First-principles data

r2SCAN gives Pb<sub>3</sub>O<sub>2</sub>Se (Cmcm, orthorhombic) a calculated least direct gap of 1.40 eV.

r2SCAN gives AlGeTe (R-3m) a shear modulus of 16 GPa and a Young's modulus of 38 GPa.

r2SCAN predicts that BiOF (Pbcm) has a shear modulus of 31 GPa and a Young's modulus of 78 GPa.

r2SCAN gives the (113) surface of MgCdSe2 (P-4m2) a surface energy of 0.58 J/m².

DD-RSH-CAM predicts that α-AlF3 (R-3c) has a calculated excess of the least direct gap over the band gap by DD-RSH-CAM of 0.00 eV.

r2SCAN predicts that Zn<sub>3</sub>Al<sub>2</sub>Te<sub>6</sub> (C2, monoclinic) has a volume of 30.1 Å³ per atom.

r2SCAN predicts that Sr<sub>6</sub>CdZr(BO<sub>3</sub>)<sub>6</sub> (R-3, rhombohedral) has a magnetic moment of 0.00 μB per atom.

r2SCAN+rVV10 gives BiZn<sub>2</sub>O<sub>2</sub>(PO<sub>4</sub>) (Pnma, orthorhombic) a shear modulus of 44 GPa and a Young's modulus of 117 GPa.

r2SCAN predicts that the (11-23) surface plane of corundum-type Ti<sub>2</sub>O<sub>3</sub> has a surface energy of 1.57 J/m².

HSE06 gives GaAlAsP (Cc, monoclinic) a calculated band gap of 2.13 eV.

phonons alone in r2SCAN, at 300 K gives Th<sub>2</sub>Cu<sub>7</sub>Ga<sub>3</sub> (P2/m, monoclinic) a mean free path of electrons at 300 K in r2SCAN of 6.4 nm.

r2SCANh gives Li2Ti4O9 (P-3c1) a static dielectric constant of 30.0.

Boltzmann equation in PBEsol predicts that NdBiO<sub>3</sub> (R3c, rhombohedral) (temperature: 300) has a mean lattice thermal conductivity at 300 K by the Boltzmann equation in PBEsol of 2.83 W/(m K), a lattice thermal conductivity in its worst direction at 300 K by the Boltzmann equation in PBEsol of 2.61 W/(m K), a ratio of the best direction's lattice thermal conductivity to the worst's at 300 K by the Boltzmann equation in PBEsol of 1.13, a mean width of the phonons, as a share of their frequency, at 300 K by the Boltzmann equation in PBEsol of 4.93 % and a share of the lattice thermal conductivity that is tunnelling between modes at 300 K by the Boltzmann equation in PBEsol of 15.69 %.

r2SCAN+rVV10 gives corundum-type Mg<sub>4</sub>Ta<sub>2</sub>O<sub>9</sub> a volume of 10.7 Å³ per atom. Measurements on it find a volume of 10.82 Å³/atom (diffraction).

derived from Berry phases for the Born charges (r2SCAN+U) gives NiVO<sub>3</sub> (P-1, triclinic) a largest principal Born charge of V of 6.24 e.

r2SCAN gives Zr<sub>2</sub>ZnN (P6<sub>3</sub>/mmc, hexagonal) a formation energy of -1.06 eV per atom.